{"compound": "Ni₄WTi", "space_group": "F4̄3m", "method": "PET-OMat-S (machine-learned potential)", "bulk modulus [GPa]": 207}
{"compound": "TaLuS₄", "space_group": "P4̄m2", "method": "SevenNet-0 (machine-learned potential)", "energy of formation [eV/atom]": -1.19}
{"compound": "LiBiHf2O6", "space_group": "I-42m", "method": "DFT-PBEsol", "volume [Å³/atom]": 12.8}
{"compound": "Heusler SnCo₂Ti", "space_group": "Fm3̄m", "method": "DFT (LDA)", "lowest optical phonon at the zone centre (negative if imaginary) [cm⁻¹]": 174.6}
{"compound": "TiSnPb₂O₆", "space_group": "P4mm", "system": "-2% uniaxial strain along [100]", "method": "DFT (LDA)", "computed band gap [eV]": 2.09}
{"compound": "Ti₂TaHfSi₄", "space_group": "Pmm2", "method": "DFT-PBEsol", "density of states within about 0.2 eV of the Fermi level [states/eV per atom]": 0.579}
{"compound": "GaAgPtMn", "space_group": "F4̄3m", "method": "r2SCAN+rVV10", "density of states within about 0.2 eV of the Fermi level [states/eV per atom]": 0.357, "mean Fermi velocity [10⁵ m/s]": 8.572, "spin polarisation near the Fermi level [%]": -15.13, "largest spin moment on one atom [μB]": 4.021}
{"compound": "PbBaH₆", "space_group": "R3̄m", "system": "at 16 GPa", "method": "rSCAN", "computed smallest direct gap [eV]": 1.929}
{"compound": "Nb₈CN₇", "space_group": "C2/m", "system": "-1% uniaxial strain along [100]", "method": "DFT-PBEsol", "density of states within about 0.4 eV of the Fermi level [states/eV per atom]": 0.271, "energy relative to the unstrained cell [meV/atom]": 1.728, "uniaxial stress, positive in tension [GPa]": -4.963}
{"compound": "W₂InCuO₈", "space_group": "P2", "system": "-1% uniaxial strain along [001]", "method": "PET-OMAD-S+D3(BJ) (machine-learned potential)", "energy relative to the unstrained cell [meV/atom]": 0.597, "uniaxial stress, positive in tension [GPa]": -1.684}
{"compound": "Gd₂O₃", "space_group": "P4̄m2", "method": "DFT-PBE", "remark": "doubtful: it includes the strain energy of another functional's geometry", "energy relative to the C2/m structure [meV/atom]": 177.2}
{"compound": "β-VLi₃O₄", "system": "+1.6% uniaxial strain along [010]", "experimental value": "unstrained VLi3O4 (Pmn21): optical gap 3.87 eV (single crystal, UV-visible transmission edge)", "method": "r2SCANh", "computed band gap [eV]": 5.17}
{"compound": "TiZn2", "space_group": "P63/mmc", "system": "-1.5% uniaxial strain along [11-20]", "method": "DFT-PBE", "computed band gap [eV]": 0.00}
{"compound": "alpha-HGaO₂", "space_group": "Pnma", "method": "DFT-r2SCAN", "remark": "doubtful", "hole mass (harmonic mean over directions) [m_e]": 2.707}
{"compound": "Ge₂Sc₂Te₅", "space_group": "P3m1", "method": "rev-vdW-DF2", "density of states within about 0.4 eV of the Fermi level [states/eV per atom]": 0.221, "energy relative to the P-3m1 order with 29% unlike pairs [meV/atom]": -9.674}
{"compound": "ordered Ge₁.₅Sn₁.₅N₄", "space_group": "P6̄", "method": "PET-OMat-S (machine-learned potential)", "elastic constant C44 [GPa]": 40.69, "Poisson's ratio (Hill average)": 0.273, "Vickers hardness (empirical estimate) [GPa]": 7.458, "longitudinal speed of sound in a polycrystal [km/s]": 5.340, "transverse speed of sound in a polycrystal [km/s]": 2.983, "elastic Debye temperature [K]": 404.0}